{"formula": "chalcopyrite CuGaTe₂", "experimental value": "band gap = 1.23 eV (chalcopyrite)", "xc": "r²SCAN+rVV10", "calculated band gap [eV]": 0.79}
{"formula": "trigonal Ge₂As₂Te₅", "sg": "P-3m1", "xc": "r²SCAN+D4", "calculated band gap [eV]": 0.30}
{"formula": "tetragonal WIr", "sg": "P4/mmm", "xc": "r²SCAN", "calculated band gap [eV]": 0.00}
{"formula": "tetragonal K₂Mg₂BiSb", "sg": "P4mm", "xc": "HSE06", "calculated band gap [eV]": 1.45}
{"formula": "orthorhombic CsMnO₄", "sg": "Pnma", "xc": "HSE06", "calculated band gap [eV]": 3.45}
{"formula": "cubic Na₃Ga₃As₄O₁₂", "sg": "I-43d", "xc": "r²SCAN", "calculated band gap [eV]": 4.59}
{"formula": "tetragonal NdScSi", "sg": "I4/mmm", "xc": "r²SCAN+rVV10", "remark": "4f levels left out", "calculated band gap [eV]": 0.00}
{"formula": "orthorhombic RbCuThSeS₂", "sg": "Cmcm", "xc": "HSE06", "calculated band gap [eV]": 2.83}
{"formula": "Hf2TiS6", "sg": "P-3m1", "xc": "HSE06", "calculated band gap [eV]": 1.30}
{"formula": "tetragonal TlAg₁₅Mg₈Ge₈Se₃₂", "sg": "P-4", "xc": "HSE06", "calculated band gap [eV]": 0.96}
{"formula": "triclinic TlBi₁₅O₈F₃₂", "sg": "P1", "xc": "r²SCAN+rVV10", "calculated band gap [eV]": 3.01}
{"formula": "rhombohedral SrCaSeS", "sg": "R3m", "xc": "HSE06", "calculated band gap [eV]": 3.10}
{"formula": "Sr2GaNbO6", "sg": "I4/m", "case": "start: r²SCAN", "experimental value": "band gap = 3.8 eV (powder, diffuse reflectance)", "xc": "GW (G0W0@r²SCAN)", "calculated band gap [eV]": 5.46}
{"formula": "monoclinic Li₃AlVS₄", "sg": "P2₁/m", "xc": "r²SCAN+rVV10", "calculated band gap [eV]": 1.90}
{"formula": "Zn2Al2S5", "sg": "P21", "xc": "HSE06", "calculated band gap [eV]": 4.27}
{"formula": "GeSi3O8", "sg": "P3221", "xc": "an optimally tuned hybrid with spin-orbit coupling", "calculated band gap [eV]": 9.11}
{"formula": "Zr2Ti6N8Te", "sg": "Cmmm", "xc": "r²SCAN", "calculated band gap [eV]": 0.00}
{"formula": "triclinic K₁₂(AsO₅)(AsO₄)₃", "sg": "P1", "xc": "an optimally tuned hybrid with spin-orbit coupling", "calculated band gap [eV]": 7.16}
{"formula": "monoclinic C₃H₁₀PO₃N", "sg": "P2₁", "xc": "HSE06", "calculated band gap [eV]": 7.47}
{"formula": "orthorhombic AgNbO₂F₂", "sg": "Cmmm", "xc": "r²SCAN", "calculated band gap [eV]": 1.60}
{"formula": "Ba4AcAsS4", "sg": "I4/m", "xc": "HSE06", "calculated band gap [eV]": 1.41}
{"formula": "triclinic Mg₈MoSn₇Sb₁₅Te", "sg": "P1", "xc": "HSE06", "calculated band gap [eV]": 0.68}
{"formula": "monoclinic Gd₄GaTe₃", "sg": "P2/c", "xc": "r²SCAN", "calculated band gap [eV]": 0.00}
{"formula": "monoclinic PdSbO₄", "sg": "P2₁/c", "xc": "r²SCAN", "calculated band gap [eV]": 0.24}
{"formula": "orthorhombic Mg₃Se₂S", "sg": "Immm", "xc": "G0W0 with spin-orbit coupling", "calculated band gap [eV]": 3.78}
{"formula": "tetragonal Sr₁₀Sb₂Te₇", "sg": "I-4m2", "xc": "HSE06", "calculated band gap [eV]": 1.01}
{"formula": "rhombohedral NaSnP", "sg": "R3m", "experimental value": "NaSnP (P63mc): optical gap = 0.95 eV (from a Tauc plot for an indirect gap, at an unstated temperature, by diffuse reflectance)", "xc": "HSE06", "calculated band gap [eV]": 1.17}
{"formula": "monoclinic AgCd₂GaSe₂S₂", "sg": "Cm", "xc": "HSE06 with spin-orbit coupling", "calculated band gap [eV]": 0.96}
{"formula": "lammerite (Cu₃(AsO₄)₂)", "xc": "HSE06", "calculated band gap [eV]": 3.79}
{"formula": "monoclinic K₆Li₅TlBa₅Zn₆GeF₃₆", "sg": "Cm", "xc": "G0W0 with spin-orbit coupling", "calculated band gap [eV]": 6.60}
{"formula": "tetragonal Mo₃GaSi₅", "sg": "I4mm", "xc": "r²SCAN", "calculated band gap [eV]": 0.00}
{"formula": "tetragonal YAu₄In₅Sn₂", "sg": "P-42m", "xc": "PBEsol", "calculated band gap [eV]": 0.00}